Simulation summary

When Cr2Mn3Ni9P7 [P-6, #174] is calculated with DFT (r2SCAN), the formation energy from the elements is -0.50 eV atom⁻¹. When NaLi2YP2 [P-3m1, #164] is calculated with DFT (PBEsol), the Debye average elastic wave velocity (v_m) is 4.25 km/s, the max. P-wave velocity V_P over all directions is 7.01 km/s, the slowest speed of sound in any crystal direction is 3.12 km/s, the longitudinal acoustic impedance of the polycrystalline aggregate is 18.4 MRayl and the minimum lattice thermal conductivity at room temperature (Cahill model) is 1.01 W m-1 K-1. When B2 MnNi is calculated with PBEsol+DMFT at 600 K with a fixed double counting, the magnetic-ion contribution to the states at the poorer edge of the DMFT gap (0 if there is no gap or a wide band sets it) is 0.0 % and the DMFT average long-lived local moment per Mn atom is 3.6 Bohr magnetons. When RbIO3 [R3m] is calculated with DD-r2SCANH with spin-orbit coupling, the excess of the smallest direct bandgap over the fundamental bandgap at the DD-r2SCANH level is 0.00 eV. When Mn4B6O13 [I-43m, #217] is calculated with r2SCAN+U, the average volume per atom is 9.6 Å^3/atom. When BiAl4Se5 [Amm2, #38] is calculated with r2SCAN+rVV10, the total magnetic moment per atom is 0.00 μB per atom. We ran DFT (r2SCAN) on LaWN3 [Pna21] and found that its average volume per atom is 13.0 Å^3/atom. We ran r2SCAN+D4 on tetraphosphorus heptoxide [P-1, #2] and found that its formation energy from the elements is -1.79 eV atom⁻¹. When Ti2VBr6 [Pnn2, #34] is calculated with r2SCAN+rVV10, the calculated smallest direct gap is 0.71 eV. When W5Sb2S11Br2 [P1, #1] is calculated with DFT (PBE), the mass density is 4.50 g/cm^3, the energy relative to competing phases is 33 meV per atom and the cohesive energy per atom is 4.89 eV atom⁻¹. We ran DFT (r2SCAN) on HfPt8 [I4/mmm, #139] and found that its formation energy from the elements is -0.56 eV atom⁻¹. We ran PBE+U linear response, mean field on rubidium tetrafluoroferrate(III) [P4/mbm, #127] (transition: Néel) and found that its molecular-field Néel point from a linear-response calculation is 382 K. We ran r2SCAN+U+rVV10 on cesium tetraiodoferrate(III) [I-4, #82] and found that its formation energy from the elements is -0.81 eV atom⁻¹. We ran DFT (r2SCAN) on Na4CuO4 [C2/m, #12] and found that its average volume per atom is 12.9 Å^3/atom. We ran r2SCAN+U on iron oxyfluoride [P31m, #157] and found that its calculated band-gap energy is 2.31 eV. When TaRuSi [Ima2, #46] is calculated with DFT (PBE), the G-modulus is 90.2 GPa and the E-modulus is 241 GPa. We ran PBEsol+DMFT at 600 K with a fixed double counting on Mn2NbSn [Fm-3m, #225] (double counting: fixed, kelvin: 600) and found that its magnetic-ion contribution to the states at the poorer edge of the DMFT gap (0 if there is no gap or a wide band sets it) is 0.0 %. When platinum dioxide [I4/m, #87] is calculated with r2SCAN+rVV10, the formation energy from the elements is -0.58 eV atom⁻¹. In the lab, PtO2 (phase not stated) shows a formation enthalpy of -133.3 kJ/mol. When KLuTe2 [P63/mmc, #194] is calculated with hybrid DFT (HSE06), the calculated band-gap energy is 2.10 eV. We ran DFT (r2SCAN) on RuPO4 [Cmcm, #63] and found that its total magnetic moment per atom is 0.00 μB per atom. We ran rev-vdW-DF2 on As2O2S [Pmn21] and found that its mass density is 3.81 g/cm^3 and its energy relative to competing phases is 53 meV per atom. We ran r2SCAN+rVV10 on KOH·4H2O [Amm2, #38] and found that its mass density is 1.83 g/cm^3, its energy relative to competing phases is 28 meV per atom and its cohesive energy per atom is 3.57 eV atom⁻¹. When Mn2O3(OH) [Pmc21, #26] is calculated with DFT (r2SCAN), the formation energy from the elements is -1.83 eV atom⁻¹. We ran hybrid DFT (HSE06) on BaPdF4 [Cmc21, #36] and found that its calculated smallest direct gap is 3.86 eV. We ran DFT (r2SCAN) on NaTaN2 [R-3m, #166] and found that its mass density is 8.10 g/cm^3 and its cohesive energy per atom is 5.77 eV atom⁻¹. We ran DFT (r2SCAN) on rubidium perchlorate [C2/m, #12] and found that its formation energy from the elements is -0.71 eV atom⁻¹. In the lab, RbClO4 (Pnma) shows a formation enthalpy of -437.2 kJ/mol (298.15 K, evaluated thermochemical table). When K2NaGaP2 [Ibam, #72] is calculated with DD-r2SCANH with spin-orbit coupling, the excess of the smallest direct bandgap over the fundamental bandgap at the DD-r2SCANH level is 0.06 eV. We ran DFT (r2SCAN) on Cs4CaCdO4 [P21212, #18] and found that its average volume per atom is 24.4 Å^3/atom. When KBrF2 [P4/mmm, #123] is calculated with hybrid DFT (HSE06), the calculated smallest direct gap is 3.31 eV. When K4CaTe3 [I4/mcm] is calculated with DFT (PBE), the average volume per atom is 36.5 Å^3/atom. We ran r2SCAN+rVV10 on CsAuCl2 [Cccm, #66] and found that its average volume per atom is 32.2 Å^3/atom. We ran DFT (r2SCAN) on sodium lutetium fluoride [P3, #143] and found that its bulk modulus B is 92 GPa.